Within HSE06 hybrid DFT, orthorhombic CeRhAs in No. 62 is found to have a calculated electronic band gap of 0.48 eV.
Within HSE06 hybrid DFT, orthorhombic SrCa2SnS4 in No. 31 is found to have a calculated electronic band gap of 1.00 eV.
Within r2SCAN meta-GGA, monoclinic Li3V2O5 in No. 12 is found to have a calculated electronic band gap of 0.43 eV.
Within HSE06 hybrid DFT, orthorhombic RbMn2AsS in No. 62 is found to have a calculated electronic band gap of 2.11 eV.
orthorhombic lithium perrhenate in No. 63 was studied in HSE06 hybrid DFT, where its calculated electronic band gap equals 5.37 eV.
rhombohedral Ca2PH in No. 166 was studied in DD-r²SCANH, where its calculated electronic band gap equals 2.29 eV.
tetragonal CsLi3Cd2Se4 in No. 119 was studied in HSE06 hybrid DFT, where its calculated electronic band gap equals 2.66 eV.
Within HSE06 hybrid DFT, LiCaH3 in R-3c is found to have a calculated electronic band gap of 3.52 eV.
trigonal BaCd2P2 in No. 164 was studied in HSE06 hybrid DFT, where its calculated electronic band gap equals 1.48 eV. When BaCd2P2 (P-3m1) is measured, the band gap is 1.46 eV (powder, photoluminescence).
orthorhombic ordered GaSb0.5As0.5 in No. 26 was studied in HSE06 hybrid DFT, where its calculated electronic band gap equals 0.70 eV. Experimentally, GaSb0.5As0.5 (alloy, F-43m) has a band gap of 0.81 eV.
Within HSEsol, Cs2TiO3 in Cmcm is found to have a calculated electronic band gap of 5.16 eV.
Within HSE06 hybrid DFT, rhombohedral octalithium stannate in No. 148 is found to have a calculated electronic band gap of 5.92 eV.
rhombohedral CuFeF6 in No. 148 was studied in r²SCANh, where its calculated electronic band gap equals 2.52 eV.
Within DFT (PBE), BaZrF6 in Cmme is found to have a calculated electronic band gap of 6.50 eV.
triclinic iron metagermanate in No. 2 was studied in r2SCAN meta-GGA, where its calculated electronic band gap equals 0.43 eV.
Rb2Pt in P63/mmc was studied in r²SCAN+rVV10, where its calculated electronic band gap equals 1.78 eV.
Within HSE06 hybrid DFT, Rb4Hf3O8 in R-3m is found to have a calculated electronic band gap of 4.20 eV.
Within r²SCAN+rVV10, rhombohedral ordered GdSb0.5As0.5 in No. 166 is found to have a calculated electronic band gap of 0.00 eV.
rhombohedral MgZrN2 in No. 166 was studied in HSE06 hybrid DFT, where its calculated electronic band gap equals 2.04 eV.
hexagonal Mg2VB6 in No. 191 was studied in DFT (PBE), where its calculated electronic band gap equals 0.00 eV.
monoclinic CaBiO2I in No. 11 was studied in HSE06 hybrid DFT, where its calculated electronic band gap equals 4.05 eV.
Ba2H3PO4(HPO3)2 in P1 was studied in HSE06 hybrid DFT, where its calculated electronic band gap equals 7.36 eV.
Within HSE06 hybrid DFT, trigonal Cs4Ag4Te3Cl2 in No. 156 is found to have a calculated electronic band gap of 1.21 eV.
alpha-cesium chloride in No. 221 was studied in DD-r²SCANH with spin-orbit coupling, where its calculated electronic band gap equals 8.42 eV. Experimentally, CsCl (Pm-3m) has a band gap of 8.3 eV (CsCl type, mostly low-temperature values).